Calculated properties

| compound | space group | system | lab value | functional | remark | result |
|---|---|---|---|---|---|---|
| ZnGeSb₂ | No. 115 | - | - | rev-vdW-DF2 | - | length of lattice vector a 4.276 Å; c-axis lattice parameter 5.456 Å; volumetric mass density 6.351 g/cm^3; avg. NN distance rNN 2.820 Å; mean spacing of neighbouring layers 5.456 Å |
| fcc gold | - | - | volume = 16.88 Å³/atom (293 K, diffraction) | PBE | - | V/N 18 Å³ per atom |
| gallium aluminum antimonide Ga₄AlSb₅ | No. 8 | Se on the Sb site (site 3 of 5), 1 in every 15 substituted | - | PBEsol | - | length of lattice vector a 7.545 Å; cell parameter along the b axis 4.348 Å; c-axis lattice parameter 17.68 Å; average of the 4 shortest interatomic distances from the doping site 2.612 Å; per-atom volume change ΔV/V0 0.100 % |
| tin dioxide | No. 152 | (0001) slab, 6.4 Å thick layer | SnO2 (phase not stated): electron affinity = 4.3 eV (conduction band minimum relative to vacuum) | r2SCAN | - | E_vac − E_CBM 6.2 eV |
| zirconium titanium oxide ZrTi₃O₈ | No. 65 | - | - | PBE | - | formation energy from the elements -3.1 eV atom⁻¹ |
| W2MoGe2Si4 | Fmm2 | (100) surface, 9.2 Å film | - | r2SCAN | - | avg. NN distance rNN 2.531 Å; distance between the top and bottom atomic planes of the slab 7.293 Å; minimum nearest-neighbour distance 2.478 Å |
| Nb₂CSn MAX phase | - | - | - | LDA | - | electronic DOS in a window of about ±0.4 eV centered on the Fermi energy 0.485 states/eV per atom |
| potassium bismuth sulfide | No. 166 | (112̄0) slab, 6.1 Å thick layer | - | r2SCAN+rVV10 | - | ionization energy 4.3 eV |
| LiSbSe2 | - | sheet, under +1% of biaxial strain in its plane | - | PBEsol | - | length of lattice vector a 4.018 Å; vertical height h between the lowest and highest atoms 8.635 Å |
| intermetallic WCu | No. 129 | (100) slab, 9.5 Å thick layer | - | PBEsol | - | workfunction 4.1 eV |
| Si₂CGe | No. 160 | neutral Ge-on-C antisite defect, 28 atoms/cell | - | LDA | - | electronic DOS in a window of about ±0.4 eV centered on the Fermi energy 0.100 states/eV per atom |
| alpha-tin monosulfide | - | neutral Li interstitial defect, 32-atom simulation cell, S-rich chemical potentials | - | r2SCAN+rVV10 | - | defect formation energy -0.1 eV |
| intermetallic NiSn | No. 62 | (010) slab, 9.5 Å thick layer | - | SevenNet-l3i5 (machine-learned potential) | - | surface energy per unit area 1.1 J/m2 |
| FeCoNi | C2/m | - | - | MACE-MPA-0 (machine-learned potential) | - | V/N 11 Å³ per atom |
| NbSSe | - | ultrathin sheet | - | PBEsol | - | length of lattice vector a 3.361 Å; vertical height h between the lowest and highest atoms 3.226 Å |
| β-bismuth monoiodide | No. 12 | neutral missing Bi atom (5-fold site), 24-atom simulation cell, Bi-rich chemical potentials | - | vdW-DF | doubtful: it includes the strain energy of another functional's geometry | defect formation energy 0.8 eV |
| tantala | No. 65 | neutral missing O atom (site 2 of 3), 28-atom simulation cell, -1% equibiaxial strain parallel to (001) | - | PBEsol | - | avg. 1NN radial relaxation around the defect (+ outward, − inward) -0.044 Å; largest displacement magnitude among host-lattice atoms 0.247 Å |
| In2Al3Sb5 | Imm2 | - | - | PET-MAD-S 1.6 (machine-learned potential) | - | polycrystalline shear modulus in the Voigt-Reuss-Hill approximation 24.09 GPa; Hill-averaged Young's modulus 61.80 GPa; ω_max(Γ) of the simulation cell 316.4 cm^-1; Poisson's ratio (Voigt–Reuss–Hill average) 0.283; hardness (Vickers, empirical estimate) 3.637 GPa; speed of sound (longitudinal, polycrystalline) 4.055 km s⁻¹ |
| platinum nickel germanide PtNiGe₂ | No. 26 | (010) slab, 6.0 Å thick layer | - | PBE | - | electronic DOS in a window of about ±0.2 eV centered on the Fermi energy 0.604 states/eV per atom |
| In2GaAlAs4 | Cm | (010) surface, 10.4 Å film | - | r2SCAN | - | ionization energy 5.2 eV |
| HfPtS4 | C2/m | - | - | PBE+D3(BJ) | - | calculated widest gap in the density of states around EF 0.433 eV; calculated E_gap (HOMO-LUMO) 0.433 eV |
| barium hafnium zirconium sulfide Ba₄HfZr₃S₁₂ | No. 2 | - | - | PBEsol | - | electron band mass 0.28 m0 |
| delta-titanium nitride | - | - | - | PBE+U | - | electronic DOS in a window of about ±0.4 eV centered on the Fermi energy 0.386 states/eV per atom |
| Bi₂Br₃I₃ | No. 8 | ultrathin sheet, 1L | - | LDA | doubtful | ionization energy 6.8 eV |
| SnCd₂Se₂Te | No. 164 | (112̄0) slab, 6.3 Å thick layer | - | PBEsol | - | electronic DOS in a window of about ±0.2 eV centered on the Fermi energy 0.398 states/eV per atom |
| magnesium zinc sulfide MgZn₂S₃ | No. 8 | (010) slab, 11.5 Å thick layer | - | HSE06@PBE | - | calculated bandgap 3.9 eV |
| Y₂TeO₆ | No. 148 | neutral H interstitial defect, relative to the pure elements, supercell of 36 atoms | - | PBEsol | - | defect formation energy 0.5 eV |
| ZnPS₃ | No. 12 | - | - | r2SCAN+D3(BJ) | - | electron band mass 0.33 m0 |
| platinum gold mercury phosphide Pt₁₉AuHg₄P₄ | No. 139 | - | - | r2SCAN | - | electronic DOS in a window of about ±0.4 eV centered on the Fermi energy 0.373 states/eV per atom |
| corundum-type gallium(III) oxide | - | (0001) slab, 6.7 Å thick layer | - | revPBE | doubtful: it includes the strain energy of another functional's geometry | surface energy per unit area 1.1 J/m2 |
| MgCdTe2 | R3m | (11-20) surface, 9.3 Å film | - | LDA | doubtful: it includes the strain energy of another functional's geometry | surface energy per unit area 0.4 J/m2 |
| Ga₂SeS | No. 156 | ultrathin sheet, 1L | - | r2SCAN | doubtful | E_vac − E_CBM 3.7 eV |